compound; symmetry; theory; atomic volume [Å3/atom]; measured
WMoSe₄; Cm; rev-vdW-DF2; 20.6; -
rutile HfO₂; P4₂/mnm; PBE; 12.5; HfO2 (P21/c): volume = 11.53 Å³/atom (diffraction)
Se₂S; C2; PBE+D3(BJ); 23.9; -
orthorhombic SiP; -; r2SCAN+D3(BJ); 20.5; volume = 20.64 Å³/atom (293 K, diffraction)
InTaS₂Se₂; P2₁/c; PET-OMAD-S (machine-learned potential); 21.1; -
TiSiO₄; Pmn2₁; rigid-ion Morse (force field); 9.4; -
Ag2Cd; Immm; PBE; 18.8; -
CsVAs2Te7; C2; PET-OMat-S (machine-learned potential); 42.3; -
AgI; F-43m; PBE; 36.3; volume = 34.31 Å³/atom (diffraction)
AlTaO₄; C2/m; PBE; 12.1; volume = 11.73 Å³/atom (diffraction)
SnMoS₄; Cm; PBE+D3(BJ); 19.6; -
YIn2Ga3N6; P31m; PET-OMAD-S (machine-learned potential); 13.8; -